{"compound": "Sb4S3Te3", "space_group": "P-1", "system": "neutral S interstitial, 30-atom cell, from the pure elements", "method": "DFT-PBEsol", "defect formation energy [eV]": 1.8}
{"compound": "ordered Sn₀.₅Ge₀.₅O₂", "space_group": "P2₁/c", "system": "(010) facet, 4.7 Å film", "method": "HSE06@PBE", "calculated direct band gap [eV]": 3.511}
{"compound": "NiRhCuAl", "space_group": "Pmm2", "method": "DFT-r2SCAN", "D(E) averaged from about 0.2 eV below to about 0.2 eV above EF [states/eV per atom]": 0.809, "⟨vF⟩ [10⁵ m/s]": 2.883}
{"compound": "MgAl2HfO6", "space_group": "Imm2", "system": "Bi substituting for Mg, 1 in 4", "method": "PET-OMat-S (machine-learned potential)", "substitution energy E_sub [eV]": 5.0}
{"compound": "MgCd3SSe3", "space_group": "R3m", "method": "SevenNet-l3i5 (machine-learned potential)", "minimum optical phonon frequency ω_min at the Γ point (imaginary modes negative) [cm^-1]": 30.30}
{"compound": "1T-TiTe2", "space_group": "P-3m1", "system": "sheet, 2 layers", "method": "DFT (LDA)", "work function [eV]": 5.1, "measured": "TiTe2 (1T-CdI2 type, P-3m1): work function = 5.5 eV ((001) face, very-low-energy electron diffraction)"}
{"compound": "MoNbS₂Se₂", "space_group": "Pm", "system": "two-dimensional (2D) nanosheet, 1 layer", "method": "PBE+D3(BJ)", "work function [eV]": 5.6}
{"compound": "AlInPSb", "space_group": "P3m1", "method": "DFT-PBE", "formation enthalpy [eV per atom]": -0.2}
{"compound": "Sr₂TiNbO₆ (strontium titanium niobium oxide)", "space_group": "P4/mmm", "method": "MACE-MPA-0 (machine-learned potential)", "volume per atom [Å3/atom]": 13}
{"compound": "stishovite (SiO₂)", "system": "(001) facet, 8.1 Å film", "method": "DFT-PBE", "average nearest-neighbor distance [Å]": 1.705, "slab thickness between the outermost nuclei [Å]": 7.018, "shortest interatomic contact [Å]": 1.669}
{"compound": "Ca₂OsH₆ (calcium osmium hydride)", "space_group": "Fm3̄m", "system": "(111) facet, 16.5 Å film", "method": "DFT-PBEsol", "ionization potential [eV]": 3.9}
{"compound": "hexagonal antiperovskite Ba₃NBi", "system": "(101̄0) facet, 6.7 Å film", "method": "AM05", "calculated direct band gap [eV]": 0.762}
{"compound": "SnGeN2", "space_group": "Ima2", "method": "DFT-PBEsol", "calculated largest energy gap near the Fermi level [eV]": 0.628, "calculated electronic gap between occupied and empty levels [eV]": 0.628}
{"compound": "NbTiCN", "space_group": "P4/mmm", "system": "neutral vacancy on the titanium sublattice, 32-atom cell, from the pure elements", "method": "DFT-PBE", "remark": "doubtful: it includes the strain energy of another functional's geometry", "defect formation energy [eV]": 3.5}
{"compound": "HfTi2Si3C6", "space_group": "P31m", "system": "neutral Si vacancy, 36-atom cell", "method": "DFT-r2SCAN", "calculated largest energy gap near the Fermi level [eV]": 0.950, "calculated electronic gap between occupied and empty levels [eV]": 0.191}
{"compound": "HgCdSSe", "space_group": "Pmm2", "method": "DFT-PBE", "lattice constant a [Å]": 4.315, "unit cell dimension b [Å]": 4.322, "length of lattice vector c [Å]": 6.093}